formula; symmetry; case; theory; calculated band gap [eV]; expt.
D022 VPd₃; -; -; HSEsol; 0.00; -
trigonal BaMgAg₂V₂O₈; No. 147; -1.6% uniaxial strain along [0001]; PBE0; 5.14; -
cubic Mn₂CoSn; No. 216; -; PBEsol+SOC; 0.00; -
tetragonal K₂MgCl₂I₂; No. 139; at 0.5 GPa; MN12-SX; 4.86; -
hexagonal VGe₂; No. 180; -1% biaxial strain in the (0001) plane; optB86b-vdW; 0.00; -
SrCu2O2; I41/amd; +0.75% uniaxial strain along [110]; DFT-HSE06; 3.25; SrCu2O2 (I41/amd): optical gap = 3.34 eV (at an unstated temperature, by spectroscopic ellipsometry, on a polycrystal)
beta-InSe; No. 194; -; HSE06+D3; 1.27; band gap = 1.27 eV (300 K, optical absorption)
tetragonal ordered InAs₀.₈₇₅Sb₀.₁₂₅; No. 115; -; HISS+SOC; 0.54; -
AlHf2NbO8; I-4m2; -0.8% biaxial strain in the (001) plane; DD-RSH-CAM; 5.25; -
CaIrO3-type MgGeO₃; -; -; optB88-vdW; 2.78; MgGeO3 (Pbca): optical gap = 5.68 eV (polycrystal, 295 K, diffuse reflectance)
FePdS2; P-6m2; at 16 GPa; PBEsol+DMFT; 0.00; -
tetragonal HfVCoSi₂; No. 119; -; DFT-PBEsol; 0.00; -